{"formula": "AgCuHgSiS4", "sg": "#82", "case": "(001)-oriented surface", "xc": "r2SCAN", "γ_surf [J/m²]": 0.3}
{"formula": "MgZn2S3", "sg": "#36", "xc": "DD-r2SCANH with spin-orbit coupling", "smallest vertical gap relative to the band gap E_g, both from DD-r2SCANH [eV]": 0.00}
{"formula": "NaBaBi", "sg": "#189", "xc": "HSE06", "heat of formation [eV atom⁻¹]": -0.9}
{"formula": "Au2(SeO3)2(SeO4)", "sg": "#36", "xc": "r2SCAN+rVV10", "m*_DOS,e [m0]": 0.83, "hole density-of-states effective mass [m0]": 5.06, "closest approach in energy of the next band to the lowest conduction band in the vicinity of the CBM [eV]": 0.21, "m*_e along the lightest axis [m0]": 0.23, "heaviest principal electron mass [m0]": 2.35, "energy of the lowest opposite-spin conduction state above the conduction band minimum [eV]": 0.00}
{"formula": "AgCo4InSe8", "sg": "#216", "xc": "r2SCAN", "total magnetic moment per atom [μB/atom]": 0.0}
{"formula": "SnVO(PO4)", "sg": "P-1", "xc": "r2SCAN+U", "thermal-conductivity-weighted median phonon mean free path Λ_50 at room temperature (Boltzmann transport, r2SCAN with Hubbard U) [nm]": 10.6, "relative weight of four-phonon processes in the scattering of heat-conducting phonons at room temperature (r2SCAN+U Boltzmann transport) [%]": 14.7}
{"formula": "Ba3Hg4Pb7", "sg": "#12", "xc": "r2SCAN", "average volume per atom [A^3/atom]": 32}
{"formula": "Ag2CdSiTe4", "sg": "#121", "case": "(103)-oriented surface", "xc": "r2SCAN", "γ_surf [J/m²]": 0.3}
{"formula": "NaCu3S3", "sg": "#166", "case": "no spin", "xc": "r2SCAN", "calculated density [g/cm^3]": 3.78, "cohesive energy E_c [eV atom⁻¹]": 3.44, "DOS(E_F) [per eV per atom]": 0.476}
{"formula": "Mn2Pd5Au5", "sg": "C2/m", "case": "(10-1) surface", "xc": "r2SCAN", "γ_surf [J/m²]": 1.4}
{"formula": "melilite-type Ba2CuGe2O7", "xc": "r2SCAN+U", "G [GPa]": 35, "Young's modulus [GPa]": 93}
{"formula": "Ga2SiS", "sg": "I-42d", "xc": "HSE06", "computed band-gap energy [eV]": 2.1}
{"formula": "MgGeO3", "sg": "Pbca", "xc": "HSE06", "remark": "without LO-TO splitting", "ω_max(Γ) [cm⁻¹]": 928, "lab value": "highest zone-centre phonon 903 cm⁻¹ (powder, micro-Raman spectroscopy)"}
{"formula": "Ac5GaTe4", "sg": "#87", "xc": "r2SCAN+rVV10", "G [GPa]": 27, "Young's modulus [GPa]": 68}
{"formula": "Sr4Pd5PtP6", "sg": "#71", "xc": "r2SCAN", "total magnetic moment per atom [μB/atom]": 0.0}
{"formula": "KLiZnO2", "sg": "#12", "xc": "r2SCAN", "heat of formation [eV atom⁻¹]": -1.7}
{"formula": "Sr2Ge (distrontium germanide)", "sg": "#225", "xc": "r2SCAN", "heat of formation [eV atom⁻¹]": -0.6}
{"formula": "CsCu3S3", "sg": "#63", "xc": "r2SCAN", "calculated density [g/cm^3]": 4.31, "formation energy ΔE_cp relative to the most competing phases [meV/atom]": 69, "cohesive energy E_c [eV atom⁻¹]": 3.57, "DOS(E_F) [per eV per atom]": 0.75}
{"formula": "ordered MgGeAs1.5P0.5", "sg": "#5", "xc": "Boltzmann equation in r2SCAN", "fractional contribution of intermode tunnelling to κ_ph at room temperature from the phonon Boltzmann equation in r2SCAN [%]": 0.53, "κ_L,max/κ_L,min at room temperature (r2SCAN, BTE)": 1.14, "r2SCAN BTE phonon thermal conductivity κ_ph in the direction of poorest heat conduction at room temperature [W/mK]": 13.52, "⟨Γ/ω⟩ (phonon BTE, r2SCAN, 300 K) [%]": 0.75, "BTE-calculated mean phonon thermal conductivity κ_ph at room temperature using the r²SCAN functional [W/mK]": 14.26}
{"formula": "LaRh2P2", "sg": "P4/nmm", "xc": "r2SCAN", "fraction of the positive contribution to thermal expansion canceled by modes with negative Grüneisen parameters at room temperature (r2SCAN) [%]": 0.00, "fully quasi-harmonic mean linear thermal expansivity at room temperature computed with r2SCAN [10⁻⁶/K]": 11.5}
{"formula": "BaZr(BO3)2", "sg": "R-3c", "xc": "r2SCAN+rVV10", "calculated density [g/cm^3]": 4.43, "formation energy ΔE_cp relative to the most competing phases [meV/atom]": -10, "cohesive energy E_c [eV atom⁻¹]": 7.01}
{"formula": "Fe2GeO4", "sg": "Fd-3m", "xc": "r2SCAN+U", "remark": "without LO-TO splitting", "ω_max(Γ) [cm⁻¹]": 739, "lab value": "highest zone-centre phonon 756 cm⁻¹ (Raman)"}
{"formula": "B11 TiAu", "sg": "P4/nmm", "xc": "r2SCAN", "calculated density [g/cm^3]": 12.08, "formation energy ΔE_cp relative to the most competing phases [meV/atom]": 6, "cohesive energy E_c [eV atom⁻¹]": 4.52, "DOS(E_F) [per eV per atom]": 0.51}
{"formula": "Zr3Bi2Sb", "sg": "#63", "case": "(010)-oriented surface", "xc": "r2SCAN+rVV10", "γ_surf [J/m²]": 1.0}